Computed values

Within DFT (LDA), FeB-type LaSi is found to have a volume of 24.2 Å³/atom. As measured, LaSi (Pnma) has a volume of 25.16 Å³/atom (diffraction). Bi7Sb [Pm] (middle pair) was studied in PET-OMAD-S (machine-learned potential) (remark: doubtful: the cell, or its vacuum, may be too small for this result), where its interaction energy of the pair (negative for attraction) equals -0.006 eV. Zr2Ta3 (0001) [R-3m] (4.9 Å film) was studied in RPBE, where its theoretical band gap equals 0.00 eV. Si_Ga (site 3 of 4) in ordered GaSe0.75S0.25 [P3m1] (1 in 16) was studied in DFT (LDA) (remark: doubtful), where its net spin moment of the cell equals 0.000 μB and its largest spin moment on one atom equals 0.000 μB. ordered Sn0.5Si0.5HfO4 [P-1] was studied in DFT-PBEsol, where its mean electron effective mass equals 0.45 m_e. Within DFT-PBEsol, ordered Ca0.5Sr0.5F2 (11-20) [R-3m] (7.9 Å film) is found to have an electron affinity of 0.94 eV. Se_S in stannite Cu2CdSnS4 [I-42m] (1 in 16) was studied in PW91, where its theoretical widest gap near the Fermi level equals 0.413 eV and its theoretical gap between filled and empty levels equals 0.031 eV. Experimentally, undoped Cu2CdSnS4 (I-42m) has a band gap of 1.45 eV. VWN2 [Pmm2] was studied in DFT (r2SCAN), where its density of states within about 0.4 eV of the Fermi level equals 0.444 states/eV per atom. Ge_Si (next to 1 Mo, 5 Si and 4 W) in ordered W0.75Mo0.25Si2 [Pmmm] (1 in 16) was studied in DFT (LDA), where its density of states within about 0.4 eV of the Fermi level equals 0.148 states/eV per atom. Pb2NiWO6 [Fm-3m] was studied in DFT-PBEsol, where its volume equals 12.3 Å³/atom. Within PET-OMAD-S (machine-learned potential), ordered Mg0.5Zn0.5O (11-20) [R3m] (8.2 Å film) is found to have a surface energy of 1.24 J/m2. Within DFT-PBEsol, ordered W0.2Mo0.8 (010) [Fmmm] (4.4 Å film) is found to have a work function of 4.55 eV. Within DFT-PBEsol, P_Ge in Si3CGe2 [Imm2] (10% P) is found to have a lattice constant a of 3.633 Å, a lattice constant b of 10.88 Å, a lattice constant c of 5.095 Å, a mean distance from the doped site to its 4 nearest neighbours of 2.325 Å and a change in volume per atom of -0.920 %. Within DFT-PBE, the (110) surface of monoclinic Nb6C5 [C2/m] (4.5 Å film) (remark: doubtful: it includes the strain energy of another functional's geometry) is found to have a surface energy of 2.76 J/m2. ordered Hf0.5Zr0.5N [P2/m] was studied in DFT (LDA), where its density of states within about 0.4 eV of the Fermi level equals 0.296 states/eV per atom. Within DFT (r2SCAN), GaAl5 [C2/m] is found to have a density of states within about 0.2 eV of the Fermi level of 0.379 states/eV per atom.